Computed values

Mg$_2$ZnN$_2$ (#139) / HSE / calculated band gap: 1.3 eV
Ga2SeTe2 (Cc), -1% biaxial strain in the (010) plane / GW (G₀W₀@r²SCAN) / calculated minimum vertical band gap: 2.146 eV [experimental value: unstrained Ga2SeTe2 (defect zincblende, vacancies without long-range order, F-43m): band gap = 1.27 eV (optical transmission and reflectance)]
Ir$_2$CoGa (#123) / r²SCAN (remark: not the ground state; doubtful) / bulk modulus B$_0$: 249 GPa
MoS$_2$ (#166), in the unit cell of HfS$_2$ / HSE / D(E) averaged from about 0.2 eV below to about 0.2 eV above E$_F$: 0.577 states/eV per atom / spin polarisation of the electronic states near the Fermi level: 100 % / maximum local spin moment: 1.848 μ_B
rocksalt CaO / PBEsol0 (remark: without LO-TO splitting) / maximum zone-center phonon frequency (no LO-TO splitting): 294 cm-1 [experimental value: highest zone-centre phonon = 311 cm⁻¹]
K$_2$TlCl$_3$ (#71), biaxially strained by +0.5% in the (100) plane / DSH / calculated band gap: 6.6 eV
Al$_2$SeSCl$_2$ (#2) / HSE12+SOC / calculated minimum vertical band gap: 5.132 eV
Sc3InO6 (R-3) / GGA-PBEsol / mean atomic volume: 12 Å3/atom
α-O (#12), pressure: 1.5 GPa / sX-LDA / min. optical phonon freq. at Γ (imag. as negative): 147.5 cm-1
Hf$_2$MnAu (#123) / TPSS / mean atomic volume: 17 Å3/atom
Cd$_3$Zn$_2$SSe$_4$ (#160) / vdW-DF3-opt1 / mean atomic volume: 25 Å3/atom
Hf$_2$SSe$_3$ (#164) / SOGGA11 / directionally averaged hole effective mass (harmonic mean): 0.289 m_0